DFT results

With HISS, we obtain for monoclinic NiPtTe10 (C2/m, monoclinic) (under biaxial strain of -2% in the (001) plane) a calculated band gap of 0.0 eV. Calculations on monoclinic PdPt2PTe (P2_1/m, monoclinic) with hybrid DFT (HSE06) yield a calculated band gap of 0.0 eV. With hybrid DFT (HSE06), we obtain for tetragonal SrSc2TiO6 (P4/mmm, tetragonal) (with the lattice vectors of SrSc2HfO6) a calculated band gap of 0.9 eV. Calculations on monoclinic C4Br2F6Te (C2/c, monoclinic) with HSE06+D3 yield a calculated band gap of 3.7 eV. Calculations on triclinic C5H12Cl2N4OZn (P-1, triclinic) (at a pressure of 1.5 GPa) with DD-PBE0 yield a calculated band gap of 7.4 eV. With B3PW91, we obtain for C2H12Al2N2 (P21/c) a calculated band gap of 6.2 eV. With CAM-B3LYP, we obtain for trigonal Pb3H4Br2 (P-3m1, trigonal) a calculated band gap of 2.9 eV. With DFT-PBEsol, we obtain for rhombohedral Ba2SnAl (R3m, rhombohedral) a calculated band gap of 0.0 eV. With DD-r2SCANH, we obtain for CIN (Pmmn) a calculated band gap of 7.1 eV. Calculations on orthorhombic SrCaF4 (Cmcm, orthorhombic) with hybrid DFT (HSE06) yield a calculated band gap of 7.4 eV. Calculations on monoclinic C4H9Cl2F3O3PSSb (P2_1/c, monoclinic) with rVV10 yield a calculated band gap of 3.8 eV. Calculations on triclinic C10H12N2O8S2 (P-1, triclinic) (under biaxial strain of +1% in the (001) plane) with HSE06+D3 yield a calculated band gap of 5.1 eV. With HSE12, we obtain for monoclinic C8H18N2O4 (C2/m, monoclinic) (at a pressure of 4.5 GPa) a calculated band gap of 6.9 eV. Calculations on C (R-3m) (+1% uniaxial strain along [0001]) with r2SCAN+rVV10 yield a calculated band gap of 0.0 eV. Measurements on unstrained C (diamond, Fd-3m) find a band gap of 5.5 eV (298 K). With PBEsol+D3, we obtain for an isolated sheet of Sb2Te3 a calculated band gap of 0.6 eV. With SCAN, we obtain for U (Cmcm) a calculated band gap of 0.0 eV. Measurements on it find a band gap of 0 eV (a metal, no gap).